First-principles data

Crystal  Symmetry  System  Method  Remark  Result  measured
Ra₄AsP₃H₄  R3m  -  PET-MAD-S 1.6 (machine-learned potential)  -  Hill shear modulus 10.43 GPa; Young's modulus E in the Hill approximation 28.14 GPa; single-crystal elastic constant C11 44.84 GPa; single-crystal elastic constant C12 29.73 GPa; single-crystal elastic constant C13 25.40 GPa; single-crystal elastic constant C33 34.92 GPa  -
Zr₄GaSi  I422  -  r²SCAN  -  phonon resistivity ρ_ph perpendicular to c at T = 300 K 39.52 μΩ cm; c-axis ρ_e-ph at 300 K 19.81 μΩ cm; electron-phonon mass enhancement parameter λ 0.391; electron mean free path λ (300 K) 4.626 nm  -
Cs2Ga2Br5Cl  P1  -  GGA-PBEsol  -  static dielectric constant 6.2  -
LaAu₂ZnAl₂  P3̄m1  -  TM  -  atomic volume 19.7 Å3/atom  -
Mn₂AlIn₃  Fmmm  -  PET-OMat-S (machine-learned potential)  -  Hill shear modulus 45.39 GPa; Young's modulus E in the Hill approximation 112.9 GPa; highest Gamma-point phonon wavenumber of the calculated cell 296.5 cm^-1; ν_H 0.243; aggregate compressional wave velocity V_P 4.445 km s⁻¹; transverse elastic wave velocity in the polycrystal 2.588 km s⁻¹  -
Hf2ZnCd  P4/mmm  -  r²SCAN  doubtful: the average over energy may be far from the value at the Fermi level itself, and can even change the other way  density of states within about 0.2 eV of the Fermi energy 0.750 states/eV per atom  -
Cd6PtAg  Amm2  -  GGA-PBEsol  doubtful: it relaxed to a cell whose proportions differ from the given one's by over 8%; without LO-TO splitting  highest-frequency Γ mode without LO–TO splitting 170 cm^-1  -
SnSiO₄  Cmmm  uniaxial strain ε = +2% along [001]  rigid-ion Morse (force field)  -  elastic strain energy 3.687 meV atom⁻¹; longitudinal stress in uniaxial tension (+) or compression (−) 5.781 GPa  -
Bi3SbTe4I4  P3m1  -  MS1  -  theoretical energy gap 1.22 eV  -
tetragonal copper cadmium germanium selenide  -  +1.6% [100] uniaxial strain, lateral dimensions fixed  r2SCAN+D3(BJ)-ATM  doubtful: the gap is so narrow that the bands may be crossed or inverted  theoretical direct band gap 0.125 eV  unstrained Cu2CdGeSe4 (α, stannite type, I-42m): band gap = 1.29 eV
Ra₃Sr₃SO₅  Cm  -  GGA-PBEsol  -  formation energy per atom -2.41 eV/atom  -
Ge₂PtSe₃S₃  Cm  -  HSE  -  theoretical energy gap 0.98 eV  -
δ-TaNO  -  (001) in-plane biaxial strain of -4.5%, no out-of-plane cell relaxation  MS0  -  theoretical direct band gap 2.376 eV  unstrained TaNO (C2/m): smallest direct gap = 2.59 eV (powder, optical)
Zr₃S₂Se₄  R3  at a pressure of 1 GPa  r2SCAN+D3(BJ)  -  wavenumber of the lowest-lying optical phonon at the Brillouin zone centre (negative if imaginary) 67.75 cm^-1  -
Re₃S₂SeTe₃  Cm  at a pressure of 6 GPa  HSE06+D3(BJ)  -  theoretical energy gap 0.00 eV  -
Pb₃Zn₂HgTe₆  C2/m  in the unit cell of Pb₃Sn₂HgTe₆  GGA-PBEsol  without LO-TO splitting  highest-frequency Γ mode without LO–TO splitting 170 cm^-1  -